According to r²SCAN, rhombohedral GaSb₅Sc₂Y₂ [R-3m, rhombohedral] has a density of states within about 0.2 eV of the Fermi level of 0.453 states/eV per atom.
According to r²SCAN, orthorhombic Hf₂NPd [Cmcm, orthorhombic] has a volume of 14.9 Å³ per atom.
At the SevenNet-0 (machine-learned potential) level, chalcopyrite CuGaSe₂ [I-42d, tetragonal] shows a volume of 22.6 Å³ per atom. Measurements on CuGaSe2 (I-42d) find a volume of 21.76 Å³/atom (293 K, diffraction).
At the r²SCAN level, InTa3Bi5 [P6/mmm] (-2% biaxial strain in the (10-10) plane) shows a lattice constant c of 8.815 Å, a density of 11.03 g/cm³, a mean distance to the nearest neighbour of 3.027 Å, a shortest distance from Bi to its first shell of neighbours of 2.852 Å, a longest distance from Bi to its first shell of neighbours of 3.360 Å and a strain normal to the (10-10) plane of 1.169 %.
According to r2SCAN+D3(BJ), monoclinic C₂H₂N₄O₁₂ [P2₁/c, monoclinic] has a lattice constant a of 7.572 Å, a lattice constant b of 7.276 Å, a lattice constant c of 8.224 Å, a density of 2.027 g/cm³, a mean distance to the nearest neighbour of 1.214 Å and a β of the conventional cell of 97.72 °. In experiments on C2H2N4O12 (P21/c), a = 7.549, b = 7.3, c = 8.376 Å (single crystal, 173 K, single-crystal X-ray diffraction, on the paper's own axes).
According to TASK, triclinic Br₆PdS₂ [P-1, triclinic] has a theoretical smallest direct gap of 1.523 eV.
At the PET-OMat-S (machine-learned potential) level, monoclinic Mg₃N₄SnSr [Cm, monoclinic] shows a bulk modulus of 94 GPa.
At the rVV10 level, trigonal NbS₈SnTi₂ [P3m1, trigonal] shows a volume of 21.0 Å³ per atom.
According to GGA-PBEsol, Li3Cu3P2S8 [P1] has a volume of 17.9 Å³ per atom.
At the r²SCAN level, rhombohedral MgSb₂Sn₂ [R-3m, rhombohedral] shows a density of 5.897 g/cm³, a mean distance to the nearest neighbour of 2.973 Å, a lattice constant a of 4.312 Å, a lattice constant c of 26.50 Å and a mean distance from the Sb site to its 6 nearest neighbours of 3.001 Å.
At the GGA-PBEsol level, L12 FePd3 [Pm-3m] (-2.4% uniaxial strain along [110], other dimensions held) shows a density of states within about 0.2 eV of the Fermi level of 0.861 states/eV per atom, a mean Fermi velocity of 2.794 10⁵ m/s, a spin polarisation near the Fermi level of -51.81 %, a largest spin moment on one atom of 3.295 μB, an energy relative to the unstrained cell of 9.313 meV/atom and a uniaxial stress, positive in tension of -9.153 GPa. Measurements on unstrained FePd3 (ordered, Pm-3m) find an ordered moment of 3.1 μB (for Fe).
At the PET-OMat-S+D3(BJ) (machine-learned potential) level, La2TiN2Se2 [I4/mmm] shows a bulk modulus of 103 GPa.
At the GGA-PBEsol level, hexagonal AuScSn [P6₃/mmc, hexagonal] shows a formation energy of -0.65 eV per atom.
At the HSEsol level, Pb5S2SeTe2 [I4mm] (+2.4% biaxial strain in the (110) plane) shows a theoretical smallest direct gap of 0.972 eV.
According to r²SCAN, orthorhombic Mg₃O₈Sb₂ [Cmce, orthorhombic] has a formation energy of -2.20 eV per atom.
According to GGA-PBEsol, scheelite-type LuO₄V [I4₁/a, tetragonal] (-1.2% biaxial strain in the (110) plane) has a mean electron effective mass of 2.10 electron masses.
At the HSE level, Au4Ag3In3Sn2 [R3m] shows a theoretical band gap of 0.00 eV.
According to PBEsol+SOC, rhombohedral Al₈Pt₆Si [R-3, rhombohedral] has a volume of 15.7 Å³ per atom.
At the r²SCAN level, Mg4LaAl3 [P4/mmm] (on the lattice of Mg4LaGa3) shows an elastic constant C33 of 108.5 GPa, an elastic constant C44 of 39.87 GPa, a Poisson's ratio (Hill average) of 0.265, a longitudinal speed of sound in a polycrystal of 6.181 km/s, a transverse speed of sound in a polycrystal of 3.497 km/s and an elastic Debye temperature of 409.8 K.
At the HSEsol level, rhombohedral Co₆W₇ [R-3m, rhombohedral] shows a density of states within about 0.4 eV of the Fermi level of 0.520 states/eV per atom.
At the HSE06+D3(BJ) level, HfZrTaSe6 [P3m1] (-0.5% biaxial strain in the (0001) plane) shows a density of states within about 0.2 eV of the Fermi level of 0.231 states/eV per atom.
According to PBEsol+DMFT, monoclinic Co₂NZr₈ [C2/m, monoclinic] (+2.4% uniaxial strain along [010]) has a theoretical band gap of 0.00 eV.
According to r²SCAN, rhombohedral BaGeRhSr [R3m, rhombohedral] (-1% biaxial strain in the (0001) plane) has a strain normal to the (0001) plane of 0.285 %.
At the r²SCAN level, VPt7 [Fm-3m] (at 8 GPa) shows a volume of 14.7 Å³ per atom.
At the GGA-PBEsol level, cubic AlBeIrZr [F-43m, cubic] (remark: doubtful) shows a static dielectric constant of 53.5.
At the HSE level, monoclinic Na₂S₃Si [C2/m, monoclinic] shows a volume of 22.8 Å³ per atom.
At the GGA-PBEsol level, monoclinic AlGaSSe₂ [Cm, monoclinic] (Cm order with 57% unlike pairs) shows a mean electron effective mass of 0.18 electron masses.
At the GW (G0W0@HSE06) level, Be3ZnS2Te2 [P3m1] shows a theoretical band gap of 2.19 eV.
At the HSE06+D3(BJ) level, orthorhombic MoNb₂S₈Ta [Pmm2, orthorhombic] (at 1 GPa) shows a density of states within about 0.4 eV of the Fermi level of 0.373 states/eV per atom.
At the SCAN level, Hf3Pt2NiSi3 [P3m1] shows a mean electron effective mass of 1.05 electron masses.
At the HSE level, monoclinic B₂GaInP₄ [C2, monoclinic] (C2 order) shows a formation energy of -0.10 eV per atom.
At the r²SCAN level, monoclinic Ba₂Bi₂O₇ [C2/m, monoclinic] shows a volume of 21.7 Å³ per atom.